1. orthorhombic ordered Hf$_{0.75}$Ti$_{0.25}$Ir in Imm2, no. 44, -1.5% biaxial strain in the (100) plane: r2SCAN volume per atom 16 A^3/atom
2. HfTaPdSi2 in Cm: r2SCAN volume per atom 16 A^3/atom
3. orthorhombic ordered AlAs$_{0.2}$Sb$_{0.8}$ in Imm2, no. 44, at 2 GPa: r2SCAN volume per atom 27 A^3/atom
4. tetragonal Na$_2$AsF$_5$ in I4mm, no. 107: rSCAN volume per atom 13 A^3/atom
5. cubic Au$_3$NbTe$_4$ in P$\bar{4}$3m, no. 215: PET-MAD-S 1.6 (machine-learned potential) volume per atom 30 A^3/atom
6. rhombohedral Ca$_2$AuO$_2$Cl in R$\bar{3}$m, no. 166: r2SCAN volume per atom 19 A^3/atom
7. monoclinic AgIn$_2$S$_3$I in Cm, no. 8: LDA volume per atom 26 A^3/atom
8. rhombohedral Ca$_3$Ta$_2$O$_8$ in R$\bar{3}$m, no. 166: LDA volume per atom 14 A^3/atom
9. Sc2IrCu in Fm-3m: HSE06 volume per atom 17 A^3/atom
10. tetragonal ordered MgSe$_{0.5}$Te$_{0.5}$ in I$\bar{4}$2d, no. 122: vdW-DF-cx volume per atom 30 A^3/atom
11. monoclinic CdZn$_2$Se$_2$S in Cc, no. 9: PET-MAD-S 1.6 (machine-learned potential) volume per atom 23 A^3/atom
12. Ga7PAs6 in I-4m2: r2SCAN+SOC volume per atom 22 A^3/atom
13. Sr2Hf3S8 in C2/m, at 2 GPa: PET-MAD-S 1.6 (machine-learned potential) volume per atom 25 A^3/atom
14. orthorhombic NbNi in Pmma, no. 51: PET-OMat-S (machine-learned potential) volume per atom 14 A^3/atom
15. YAgAs in P-6m2: PET-OMat-S (machine-learned potential) volume per atom 22 A^3/atom
16. zircon (ZrSiO$_4$): r2SCAN volume per atom 11 A^3/atom; vs lab value: volume 10.90 Å³/atom (diffraction)